Simulation summary

Task: estimate the LDA result for In$_2$GaP$_3$ (P$\bar{3}$m1, No. 164).
Answer: atomic volume 18.9 A^3/atom

As measured, KNbO3 (P4mm) has a volume of 12.98 Å³/atom (diffraction).
Q: What does LAK give for rhombohedral KNbO$_3$?
A: The atomic volume is 13.4 A^3/atom.

Task: estimate the GGA-PBE result for NaRhO$_2$ (R$\bar{3}$m, No. 166).
Answer: atomic volume 13.8 A^3/atom

Q: What does revPBE give for TiWC (P3m1, No. 156)?
A: The atomic volume is 12.8 A^3/atom.

When Fe (Im-3m) is measured, the volume is 11.73 Å³/atom (diffraction).
Q: What does MACE-MPA-0 (machine-learned potential) give for Fe (Fm$\bar{3}$m, No. 225)?
A: The atomic volume is 10.3 A^3/atom.

Experiment gives Au (Fm-3m) a volume of 16.96 Å³/atom (diffraction).
Q: What does GGA-PBE give for Au (I4/mmm)?
A: The atomic volume is 17.9 A^3/atom.

Q: What does GGA-PBEsol give for B3 BeSe?
A: The atomic volume is 16.9 A^3/atom.

As measured, unstrained RuO2 (P42/mnm) has a volume of 10.46 Å³/atom (diffraction).
Task: estimate the LDA result for RuO$_2$ (P4$_2$/mnm, No. 136) (+1.5% strain applied along the [110] axis).
Answer: atomic volume 10.2 A^3/atom

In the lab, Rb2PdC2 (P-3m1) shows a volume of 26.30 Å³/atom (diffraction).
Q: What does PET-OMat-S (machine-learned potential) give for Rb$_2$PdC$_2$ (P$\bar{3}$m1, No. 164)?
A: The atomic volume is 27.4 A^3/atom.

Q: What does PET-OMAD-S (machine-learned potential) give for B8P7N (P3m1)?
A: The atomic volume is 10.8 A^3/atom.

Q: What does GGA-PBE give for TaMo (Pm-3m)?
A: The atomic volume is 16.8 A^3/atom.

Q: What does GGA-PBEsol give for Ag$_2$InSn (P4/mmm, No. 123)?
A: The atomic volume is 20.4 A^3/atom.

As measured, YRh2 (Fd-3m) has a volume of 17.49 Å³/atom (diffraction).
Task: estimate the GGA-PBEsol result for YRh2 (Fd-3m).
Answer: atomic volume 17.2 A^3/atom

Experiment gives unstrained SiC (F-43m) a volume of 10.35 Å³/atom (diffraction).
Q: What does PET-MAD-S 1.6 (machine-learned potential) give for 3C-SiC (F-43m) (+2% uniaxial strain along [110])?
A: The atomic volume is 10.5 A^3/atom.

Measurements on AgAl (R-3m) find a volume of 17.18 Å³/atom (diffraction).
Q: What does GGA-PBEsol give for AgAl (P$\bar{3}$m1, No. 164)?
A: The atomic volume is 16.3 A^3/atom.

Measurements on V (Im-3m) at ambient pressure find a volume of 13.73 Å³/atom (diffraction).
Q: What does PET-OMat-S (machine-learned potential) give for V (Im-3m) (at 4 GPa)?
A: The atomic volume is 13.1 A^3/atom.